PBEsol gives an atomically thin sheet of WSe2 an IP of 5.2 eV.

HSE06@PBE gives MgBe2P2 (P-3m1) (-0.8% uniaxial strain along [11-20]) a calculated smallest valence-to-conduction band gap at the same k-point of 3.541 eV.

PBEsol gives HfMoO5 (C2/m) (-1.6% uniaxial strain along [100]) (remark: doubtful) a cell volume per atom of 14 Å^3/atom.

PBEsol predicts that FeOsBi2I2 (P2/m) (under biaxial strain of -1.5% in the (100) plane) has a cell volume per atom of 23 Å^3/atom.

PBE+D3(BJ) gives Mo3ReS8 (Pmm2) (under biaxial strain of -3% in the (010) plane) an electronic density of states near the Fermi level (within about 0.4 eV) of 0.219 states/eV per atom, an energy relative to the unstrained structure of 25.20 meV atom⁻¹ and a mean biaxial stress (tension positive) of -8.023 GPa.

HSE06@PBE predicts that NaAgClBr (R3m) (under biaxial strain of -1.5% in the (0001) plane) has a calculated smallest valence-to-conduction band gap at the same k-point of 3.729 eV.

r2SCAN gives PbSiGe2 (P-4m2) (with the lattice vectors of SnSiGe2) a calculated band-gap energy of 0.0 eV.

PBEsol predicts that MnZnS2 (Cm) (under biaxial strain of +2% in the (010) plane) has a cell parameter a of 6.618 Å, a lattice constant b of 3.746 Å, a length of lattice vector c of 6.803 Å, a crystal density of 3.837 g/cm^3, a mean distance to the closest neighbouring atom of 2.324 Å and a shortest Zn nearest-neighbour distance of 2.329 Å.

PBEsol predicts that cubic SrHfO3 (Pm-3m) has a relative total energy (P4mm phase taken as zero) of 0.21 meV atom⁻¹.

rev-vdW-DF2 predicts that TiSnP2I2 (Pm) (with the lattice vectors of HfSnP2I2) has an electronic density of states near the Fermi level (within about 0.2 eV) of 0.452 states/eV per atom.

PBE+D3(BJ) predicts that Mo4SSe4Te3 (P3m1) has an arithmetic mean of the Voigt and Reuss shear moduli of 40.25 GPa, a VRH Young's modulus of 96.46 GPa, an elastic stiffness coefficient c11 of 169.8 GPa, an elastic stiffness coefficient c12 of 36.20 GPa, an elastic stiffness coefficient c13 of 14.13 GPa and an elastic stiffness coefficient c33 of 66.60 GPa.

SevenNet-0 (machine-learned potential) predicts that GeCO4 (P2) has an arithmetic mean of the Voigt and Reuss shear moduli of 46.92 GPa, a VRH Young's modulus of 116.7 GPa, a Poisson's ratio (Hill) of 0.243, an aggregate compressional wave velocity VP of 5.967 km/s, a polycrystalline transverse sound velocity of 3.475 km/s and a Debye temperature derived from elastic moduli of 522.7 K.

rev-vdW-DF2 gives Ge4S2SeTe (Pm) a calculated smallest valence-to-conduction band gap at the same k-point of 0.732 eV.

Vashishta (force field) gives 4H-SiC (P63mc) a min. optical phonon freq. at Γ (imag. as negative) of 185.1 cm^-1.

PBE gives AgIn (P4/mmm) an electronic density of states near the Fermi level (within about 0.2 eV) of 0.353 states/eV per atom and an average Fermi velocity of 11.90 10⁵ m/s.

Experiment gives YOF (R-3m) a band gap of 7.2 eV (powder). r2SCAN predicts that tetragonal YOF (P4/nmm) has a calculated band-gap energy of 5.6 eV.